Within rev-vdW-DF2, antifluorite sodium sulfide (space group Fm-3m, No. 225) is found to have a C33 of 55.0 GPa, a C44 of 18.0 GPa and a C66 of 18.0 GPa. In experiments on Na2S (Fm-3m), the C44 is 21.3 GPa (antifluorite).
α-gallium fluoride (with r2SCAN cell and atomic positions) was studied in CAM-B3LYP, where its calculated band gap equals 11.04 eV. In the lab, it shows a band gap of 9.8 eV.
BaCuB2O5 (space group C2) was studied in r2SCAN+U, where its m_spin(Cu) equals 0.70 μB.
A15 trivanadium silicide (space group Pm-3n, No. 223) was studied in LAK (remark: in its own antiferromagnetic order), where its magnetic moment per atom equals 0.00 μ_B/atom.
Within r2SCAN+D4, α-sodium thiophosphate is found to have an a of 6.883 angstrom and a unit-cell edge length c of 7.064 angstrom. Experimentally, Na3PS4 (P-421c) has a = 6.959, c = 7.083 Å (300 K, diffraction).
Within an optimally tuned hybrid with spin-orbit coupling, rutile SnO2 (space group P42/mnm) (on the r2SCAN structure) is found to have a calculated direct band gap of 3.54 eV. Measurements on SnO2 (P42/mnm) find a band gap of 3.6 eV (bulk).
Within B3LYP, Ti2AlC MAX phase (space group P63/mmc) is found to have a C33 of 275 GPa, a C44 of 110 GPa and a C66 of 118 GPa.
Within optB86b-vdW, inyoite (CaB3O3(OH)5·4H2O) (remark: it relaxed far from the starting structure) is found to have an a of 8.339 angstrom, a lattice parameter b of 11.357 angstrom, a unit-cell edge length c of 10.907 angstrom and an angle β between lattice vectors a and c of 113.22 degrees.
sursassite Mn2Al3Si3O14H3 was studied in HSE06+D3 (remark: D3 may have made this false), where its V/N equals 8.9 A^3/atom. Experimentally, it has a volume of 9.33 Å³/atom (diffraction).
δ-Ni3Nb was studied in LAK, where its E_form equals -0.17 eV atom⁻¹. When it is measured, the formation enthalpy is -130 kJ/mol (give or take 0.049, by calorimetry).
Within revPBE+D3, α-alumina (space group R-3c, No. 167) (remark: of the electrons alone, at long wavelengths) is found to have a refractive index n of 1.80 and a birefringence Δn of 0.00925. In experiments on it, the refractive index is 1.76 (sapphire, visible) and the size of the birefringence is 0.008 (corundum, single crystal, visible).
C14 HfMn2 (space group P63/mmc) was studied in PBEsol, where its V/N equals 13.5 A^3/atom. In experiments on it, the volume is 14.79 Å³/atom (diffraction).